Simulation summary

Compound & Space group & System & Theory & Remark & Result & measured \\
\hline
yttrium tantalum oxide (Y3TaO7) & Cmcm, No. 63 & applied [001]–[100] shear of +2.25% & r2SCAN & doubtful & electron band mass 1.02 m0 & - \\
C10H8P3O6V & C2, No. 5 & - & RS-DDH & - & calculated direct band gap 1.432 eV & - \\
intermetallic CaCu2Sn2 & C2/m, No. 12 & - & r2SCAN-L & - & calculated band gap E_g 0.00 eV & - \\
tantalum niobium palladium selenide (TaNbPdSe6) & Cm, No. 8 & - & r2SCAN+rVV10 & - & calculated band gap E_g 0.00 eV & - \\
sodium uranium oxide (NaUO4) & R-3m, No. 166 & (0001) in-plane biaxial strain of +3.6%, no out-of-plane cell relaxation & r2SCAN+SOC & - & electronic density of states near the Fermi level (within about 0.2 eV) 0.268 states/eV per atom; E_strain 33.14 meV per atom; direction-averaged in-plane stress σ_ip (positive for tension) 10.02 GPa & - \\
Sn2ZrS4Te2 & P-3m1 & -0.75% uniaxial strain along [11-20] & r2SCAN+rVV10 & - & cell volume per atom 26.0 Å^3/atom & - \\
strontium hafnium oxide (Sr4Hf3O10) & I4/mmm, No. 139 & (110) in-plane biaxial strain of +1%, no out-of-plane cell relaxation & r2SCAN & - & calculated direct band gap 4.541 eV & - \\
2H-zinc monoselenide & - & -2.25% axial strain in the [1-100] direction & HISS & - & calculated direct band gap 2.843 eV; orientationally averaged effective hole mass (harmonic average) 0.376 m0; E_strain 3.084 meV per atom; longitudinal stress in uniaxial tension (+) or compression (−) -1.918 GPa & unstrained ZnSe (phase not stated): hole mass 0.6 m_e (300 K, zincblende and wurtzite not distinguished); unstrained ZnSe (wurtzite, P63mc): band gap 2.8 eV \\
IrCo3Ni & Imm2 & - & r2SCAN+SOC & - & magnetic moment 0.00 Bohr magnetons per atom & - \\
hafnium silicon selenide & P4/nmm, No. 129 & (100)-plane biaxial strain: -1% & r2SCAN & - & calculated band gap E_g 0.00 eV & - \\
intermetallic Fe6Al2SnPb3 & Imm2, No. 44 & under 9 GPa & PBEsol & - & electronic density of states near the Fermi level (within about 0.4 eV) 0.627 states/eV per atom; spin polarisation in the vicinity of the Fermi level -49.99 %; maximum local spin moment 1.768 μ_B & - \\
intermetallic PtAg3Cu4 & Pmm2, No. 25 & (010) in-plane biaxial strain of +1.5%, no out-of-plane cell relaxation & r2SCAN & - & calculated band gap E_g 0.00 eV & - \\
C12H10Cl2HgN2O4 & P-1, No. 2 & under 2 GPa & r2SCAN+D3(BJ) & - & cell volume per atom 10.0 Å^3/atom & C12H10Cl2HgN2O4 (P-1) at ambient pressure: volume 11.63 Å³/atom (298 K, diffraction) \\
SnCd4SeTe4 & I4/mmm & - & PET-MAD-S 1.6 (machine-learned potential) & - & cell volume per atom 27.9 Å^3/atom & - \\
germanium(IV) oxide & C2/m, No. 12 & - & HSE06 & - & calculated direct band gap 5.600 eV & GeO2 (rutile, P42/mnm): band gap 4.68 eV \\
intermetallic MgHf3Pt2 & P4/mmm, No. 123 & - & PBEsol & - & electronic density of states near the Fermi level (within about 0.2 eV) 0.776 states/eV per atom; Hill-averaged shear modulus G_H 43.18 GPa; Hill-averaged Young's modulus 117.4 GPa; elastic stiffness c11 195.2 GPa; elastic stiffness c12 143.5 GPa; elastic stiffness c13 108.7 GPa & - \\